| crystal | space group | method | cell volume per atom [Å³ per atom] | measured |
|---|---|---|---|---|
| SrCa2V2O8 | R-3 | DFT (r2SCAN) | 13 | - |
| CoAl3O6 | P2, #3 | DFT (r2SCAN) | 8 | - |
| ErTcSi | Pnma, #62 | DFT (r2SCAN) | 18 | - |
| Li4OI2 | I4/mmm, #139 | r²SCAN+D4 | 19 | - |
| SrPtP | P-6m2, #187 | DFT (r2SCAN) | 22 | - |
| LiBa2MoO6 | Fm-3m, #225 | r²SCAN+U | 14 | - |
| YCuIn | P-62m, #189 | DFT (r2SCAN) | 21 | - |
| BaSi2P2ON6 | Pmn21, #31 | DFT (r2SCAN) | 12 | - |
| AlB2N3 | P-62m, #189 | r²SCAN+D4 | 12 | - |
| Mg2Cu3Si | P63/mmc, #194 | DFT (r2SCAN) | 14 | - |
| Rb3Hg2Cl7 | I4/mmm, #139 | r²SCAN+rVV10 | 30 | - |
| MgCd3Cl8 | R-3m, #166 | DFT (r2SCAN) | 26 | - |
| Cs2BaKrO2 | R-3m, #166 | rev-vdW-DF2 | 31 | - |
| Cs3YBi2 | Ibam, #72 | r²SCAN+rVV10 | 51 | - |
| Ba6Lu2W3O18 | R-3m | DFT (r2SCAN) | 15 | volume 14.50 Å³/atom (diffraction) |
| SbAsSe3 | P21/c, #14 | r²SCAN+rVV10 | 28 | - |